DFT results

Calculations on Pb2LaTaO6 in Amm2, orthorhombic with PBE0@PBE yield a computed energy gap of 4.64 eV.
Experiment gives VAs (Pnma) a = 5.85, b = 3.366, c = 6.289 Å (powder X-ray diffraction, on the paper's own axes) and a density of 6.28 g/cm³. Calculations on MnP-type VAs with PBE yield a lattice parameter along the a axis of 5.867 Å, a unit-cell parameter b of 3.341 Å, a c-axis lattice parameter of 6.272 Å, a density of 6.800 g cm⁻³, a ⟨d_NN⟩ of 2.436 Å and a shortest V–X distance (X in the first shell) of 2.436 Å.
Calculations on In3AlN4 in C2/m (+2% uniaxial strain along [010]) with PBE yield a lattice parameter along the a axis of 10.71 Å, a unit-cell parameter b of 3.285 Å, a c-axis lattice parameter of 5.581 Å, a density of 7.357 g cm⁻³, a ⟨d_NN⟩ of 2.198 Å and a shortest In–X distance (X in the first shell) of 2.255 Å.
Calculations on Sn4C3Ge in P-4m2, tetragonal with PBE yield a density of electronic states g(E) within roughly 0.2 eV on either side of the Fermi level of 0.165 states/eV per atom.
Calculations on Sr2MnCoO6 in P4/mmm, tetragonal with PBE yield a magnetization M of 0.54 Bohr magnetons per atom.
With rev-vdW-DF2, we obtain for B2NSb in P3m1, trigonal a density of 4.704 g cm⁻³, a ⟨d_NN⟩ of 2.064 Å, a lattice parameter along the a axis of 2.745 Å, a c-axis lattice parameter of 25.55 Å and an average distance from the Sb site to the atoms in its nearest-neighbour shell of 2.599 Å.
Calculations on WSiC2 in P3m1 with PET-OMat-S (machine-learned potential) (remark: without LO-TO splitting) yield a highest-frequency Γ mode without LO–TO splitting of 769 1/cm.
Calculations on SiGe5N8 in Pm, monoclinic with BLYP yield an electron band mass of 0.30 m_0.
Calculations on BaPbHf2O6 in P4/mmm, tetragonal (-0.8% (001) biaxial strain) with PBE yield an electron band mass of 0.65 m_0.
Calculations on LiNbTeO6 in R3, rhombohedral with PBEsol yield a computed energy gap of 2.05 eV.
Calculations on a 2D slab of Sb2S3 (+1.6% uniaxial strain along the shortest lattice vector) with PBE yield an EA of 5.30 eV.
As measured, Si0.75Ge0.25 (diamond-type random alloy, Fd-3m) has a highest zone-centre phonon of 502 cm⁻¹ (film, 300 K, Raman scattering). Calculations on GeSi3 in P3m1, trigonal (+1.2% (0001) biaxial strain) with Tersoff (force field) (remark: without LO-TO splitting) yield a highest-frequency Γ mode without LO–TO splitting of 505 1/cm.
In experiments on GaN (P63mc), the formation enthalpy is -37.7 kcal/mol (standard heat of formation extracted from N2 equilibrium pressure curve, equilibrium N2 pressure). With rev-vdW-DF2, we obtain for GaN in P63/mmc a ΔE_f of -0.18 eV/atom.
With MACE-MPA-0 (machine-learned potential), we obtain for MgSc2C2 in P-6m2, hexagonal (+1% equibiaxial strain in (0001), other strain components zero) a ΔE vs. the undeformed cell of 2.264 meV atom⁻¹ and an average in-plane normal stress (+ tensile, − compressive) of 2.352 GPa.
With PBEsol, we obtain for rock-salt VN in Fm-3m, cubic a density of electronic states g(E) within roughly 0.2 eV on either side of the Fermi level of 0.794 states/eV per atom and an average v_F of 4.560 10⁵ m/s.
Calculations on ZrSnS4 in P2/m with rVV10 (remark: without LO-TO splitting) yield a highest-frequency Γ mode without LO–TO splitting of 310 1/cm.
Experiment gives Fe3Sn (P63/mmc) an ordered moment of 2.2 μB (for Fe, saturation magnetisation). Calculations on Fe3Sn in P63/mmc, hexagonal (antiferromagnetic order between adjacent (0001) planes) with PW91 yield a density of electronic states g(E) within roughly 0.2 eV on either side of the Fermi level of 0.946 states/eV per atom and a maximum spin magnetic moment on a single atom of 1.994 μB.
With PBE+D3(BJ), we obtain for NbW3S8 in Pmm2 (-1.2% uniaxial strain along [001]) a density of electronic states g(E) within roughly 0.4 eV on either side of the Fermi level of 0.231 states/eV per atom, a ΔE vs. the undeformed cell of 1.874 meV atom⁻¹ and a uniaxial stress σ (positive in tension) of -2.750 GPa.
With r²SCAN+D3(BJ), we obtain for CaMg14Nb in P-6m2, hexagonal a density of electronic states g(E) within roughly 0.4 eV on either side of the Fermi level of 0.560 states/eV per atom.
Experimentally, unstrained TiO2 (P42/mnm) has a volume of 10.39 Å³/atom (diffraction). With PET-OMAD-S (machine-learned potential), we obtain for rutile (TiO2) (+1.2% (100) biaxial strain) a V/N of 10.4 Å³/atom.
With PBE, we obtain for TiMoS3Se in P3m1, trigonal a computed energy gap of 0.00 eV.
Calculations on InGaSb2 in P3m1, trigonal with r²SCAN+D3(BJ) yield a C44 of 21.41 GPa, a Poisson's ratio (Hill) of 0.275, a Vickers hardness (empirical model) of 3.900 GPa, a longitudinal acoustic velocity (polycrystalline average) of 3.841 km s⁻¹, a S-wave velocity of the polycrystalline material of 2.141 km s⁻¹ and a θ_D from the mean sound velocity of 224.7 K.
Calculations on BaPbTi2O6 in P4/mmm, tetragonal (+1% (110) biaxial strain) with PBEsol yield a V/N of 12.5 Å³/atom.
Calculations on Zr2S3Se in P-3m1, trigonal with PBE+D3(BJ) yield a V/N of 22.2 Å³/atom.
Calculations on Na2SnTeO6 in R-3, rhombohedral with r2SCAN (remark: doubtful: it includes the strain energy of another functional's geometry) yield a ΔE_f of -1.67 eV/atom.
In the lab, Ge (Fd-3m) shows a shear modulus of 54.5 GPa (isotropic aggregate from single-crystal elastic data), a Young's modulus of 130 GPa, a Poisson's ratio of 0.207 (isotropic average of measured elastic constants), a Knoop hardness of 800 kgf/mm² (diamond, 298 K) and a longitudinal speed of sound of 5.18 km/s (293 K). Calculations on Ge-I with GFN1-xTB (tight binding) yield an isotropic shear modulus μ (Hill approximation) of 33.02 GPa, an E_VRH of 85.50 GPa, an energy relative to the lonsdaleite phase of -6.05 meV atom⁻¹, a Poisson's ratio (Hill) of 0.295, a Vickers hardness (empirical model) of 4.986 GPa and a longitudinal acoustic velocity (polycrystalline average) of 4.789 km s⁻¹.
With r2SCAN, we obtain for RhCu2Al3 in Fmm2, orthorhombic a density of electronic states g(E) within roughly 0.2 eV on either side of the Fermi level of 0.349 states/eV per atom.
With PW91+SOC, we obtain for CuSiSb2 in P4/mmm, tetragonal a V/N of 20.7 Å³/atom.
When BaTiO3 (P4mm) is measured, the volume is 12.81 Å³/atom (298 K, diffraction). With MACE-MPA-0 (machine-learned potential), we obtain for tetragonal perovskite BaTiO3 a V/N of 13.4 Å³/atom.
With PBEsol, we obtain for TiTaO4 in P-4m2, tetragonal (at 4.5 GPa) a lattice parameter along the a axis of 3.441 Å, a c-axis lattice parameter of 4.984 Å, a density of 8.238 g cm⁻³, a ⟨d_NN⟩ of 1.975 Å and an average nearest-neighbor distance at the 8-coordinate Ti site of 2.146 Å.
With MACE-MPA-0 (machine-learned potential), we obtain for Sr2RuSnO6 in P4/mmm, tetragonal a C44 of 69.06 GPa.
With PET-OMat-S (machine-learned potential), we obtain for RuNiSi2 in Pmc21, orthorhombic a bulk modulus of 191 GPa.